rev-vdW-DF2 run on beta-gallium(II) selenide (P63/mmc, no. 194), nickel-on-gallium substitution, on 1 of 16 sublattice sites (remark: doubtful: the moment doesn't fit the electron count, so bands are partly filled on this k-mesh) finished: total magnetic moment per cell = 0.713 μ_B, largest single-site spin moment (m_max) = 0.454 μ_B
HSE06 hybrid DFT run on (010)-oriented VNbTa3 surface (C2/m, no. 12), d_slab = 9.1 Å (remark: doubtful: it includes the strain energy of another functional's geometry) finished: surface energy = 2.46 J/m^2
optPBE-vdW run on delafossite CuLaO2, palladium-on-copper substitution, on 1 of 8 sublattice sites finished: total magnetic moment per cell = 1 μ_B, largest single-site spin moment (m_max) = 0.518 μ_B
r2SCAN meta-GGA run on V2CsS2O (P4/mmm, no. 123), iron-on-vanadium substitution, on 1 of 8 sublattice sites finished: a-axis length = 3.966 Å, c-axis lattice parameter = 7.591 Å, average of the 2 shortest interatomic distances from the doping site = 2.011 Å, atomic volume change ΔΩ/Ω0 = 0.086 %
optB88-vdW run on In2Pd (I4/mcm, no. 140), neutral indium vacancy, 24-atom host supercell finished: N(E) within ~0.4 eV of EF = 0.402 states/eV per atom
HSE06 hybrid DFT run on (100)-oriented CuIr8 surface (I4/mmm, no. 139), d_slab = 4.0 Å (remark: doubtful: it includes the strain energy of another functional's geometry) finished: surface energy = 3.00 J/m^2
r²SCAN+SOC run on NiPt2Y3 (P21/m, no. 11), scandium-on-yttrium substitution (next to 1 Ni and 6 Pt), on 1 of 12 sublattice sites (remark: doubtful: it includes the strain energy of another functional's geometry) finished: substitution energy E_sub = 0.17 eV
r2SCAN meta-GGA run on (100)-oriented ordered In0.8Al0.2P0.6Sb0.4 surface (I-4m2, no. 119), d_slab = 6.4 Å finished: electron affinity (EA) = 4.57 eV
r2SCAN meta-GGA run on tetragonal diiron boride (I4/mcm, no. 140) finished: N(E) within ~0.4 eV of EF = 0.462 states/eV per atom, spin polarization ratio near the Fermi energy = -44.36 %, largest single-site spin moment (m_max) = 2.496 μ_B; vs measured: ordered moment 1.9 μB (tetragonal CuAl2-type, for Fe)
PET-OMAD-S+D3(BJ) (machine-learned potential) run on Sb2STe2 (Cm, no. 8), neutral interstitial sulfur, 30-atom supercell, elemental reference states finished: defect formation enthalpy ΔHf = 1.20 eV
GGA-PBEsol run on PbO2 (Pnma), Al substituting for Pb, 1 in 8 finished: N(E) within ~0.4 eV of EF = 0.619 states/eV per atom
HSE06 hybrid DFT run on Fe3MnB4 (Pmm2, no. 25), neutral manganese-on-iron antisite (site 2 of 3), 32-atom host supercell finished: N(E) within ~0.4 eV of EF = 0.205 states/eV per atom, spin polarization ratio near the Fermi energy = -18.74 %, total magnetic moment per cell = 38.97 μ_B, largest single-site spin moment (m_max) = 2.975 μ_B
GGA-PBEsol run on CrAu8Ag2 (P-1) (remark: not the ground state) finished: net magnetic moment μ = 0.35 μB per atom
GGA-PBEsol run on Ca5Au4In (P4/mmm), (101) surface, 10.5 Å film finished: average nearest-neighbor distance = 3.009 Å, slab thickness between the outermost nuclei = 9.795 Å, minimum distance between any two atoms = 2.859 Å
HSE06 hybrid DFT run on Zr5BSn3 (P63/mcm) finished: N(E) within ~0.4 eV of EF = 0.504 states/eV per atom
HISS run on Rh3Ti2Mg (P4/mmm, no. 123), palladium-on-rhodium substitution (next to 4 Mg, 6 Rh and 4 Ti), on 1 of 12 sublattice sites finished: N(E) within ~0.4 eV of EF = 0.454 states/eV per atom